[MACE-MPA-0 (machine-learned potential)] GaIn3N4 in #6: atomic volume = 14.9 Å^3/atom
[r²SCAN] As2GeZn in #115: bulk modulus K = 71 GPa
[GGA-PBEsol] CsRbPb2Cl6 in P4/mmm: calculated minimum direct energy gap = 1.750 eV
[GGA-PBEsol] Hg2Te3Zn in #5 (remark: doubtful): one-third of the trace of the high-frequency dielectric tensor = 17.26
[WC] GaInN2 in #156: calculated minimum direct energy gap = 0.261 eV [expt.: In0.5Ga0.5N (alloy, wurtzite, P63mc): band gap 1.75 eV (film, 295 K, optical absorption)]
[GGA-PBEsol] S2Se2VW, nanosheet: electronic DOS in a window of about ±0.2 eV centered on the Fermi energy = 0.594 states/eV per atom
[PET-OMat-S (machine-learned potential)] Al2InN4Sc in #123: E_form = -0.83 eV atom⁻¹
[DFT-LDA] Si8Ti2VZr in #38 (remark: doubtful: it includes the strain energy of another functional's geometry): E_form = -0.60 eV atom⁻¹